DFT results

With PBEsol, we obtain for CaMgSn₂O₆ (calcium magnesium tin oxide) (R3, #146) a shear modulus (Hill average) of 65.21 GPa, a Young's modulus (Hill average) of 168.7 GPa, a highest zone-centre vibration of the computed cell of 622.5 cm⁻¹, an energy of mixing from CaSnO3 and MgSnO3 in the R-3 structure of 12.05 meV/atom, a Poisson's ratio (Hill average) of 0.293 and a longitudinal speed of sound in a polycrystal of 6.431 km/s.
With r²SCAN+D3(BJ), we obtain for SiH₃Br (Cmc2₁, #36) (pressure: 4 GPa) a lowest optical phonon at the zone centre (negative if imaginary) of 55.34 cm⁻¹.
Calculations on intermetallic NbRu₃ (I4/mmm, #139) with SevenNet-0 (machine-learned potential) yield an energy relative to the P63/mmc structure of 25.21 meV/atom.
With rMS-RPBEl, we obtain for Al2NP (Pmn21) (+1.5% biaxial strain in the (001) plane) a volume of 15.2 Å³ per atom.
With HSE06, we obtain for intermetallic TaCuNi (P6₃/mmc, #194) a calculated band gap of 0.00 eV.
With AM05, we obtain for MgTe (Cmc21) a volume of 33.8 Å³ per atom. Experiment gives MgTe (P63mc) a volume of 33.00 Å³/atom (diffraction).
Calculations on CdGa₂O₄ (cadmium gallium oxide) (P-42m, #111) (under biaxial strain of +1.2% in the (001) plane) with PBEsol yield a volume of 14.2 Å³ per atom.
With MACE-MPA-0 (machine-learned potential), we obtain for RbKSeS (P3m1) a lowest optical phonon at the zone centre (negative if imaginary) of 68.27 cm⁻¹.
Calculations on GaS (gallium sulfide) (R-3m, #166) with rev-vdW-DF2 yield a calculated smallest direct gap of 1.379 eV. Measurements on GaS (3-layer polytype, R-3m) find a band gap of 2.55 eV (film, room-temperature photoluminescence).
Calculations on ordered Mo₀.₅W₀.₅Ge₂ (Cmmm, #65) with rev-vdW-DF2 yield a density of states within about 0.2 eV of the Fermi level of 0.304 states/eV per atom.
Calculations on Tl₂ZnGeS₄ (I-42m, #121) with LDA yield a formation energy of -0.57 eV per atom.
Calculations on Ba₂AlNbO₆ (barium aluminum niobium oxide) (Fm-3m, #225) with r²SCAN+rVV10 (remark: doubtful) yield a mean electron effective mass of 1.05 electron masses.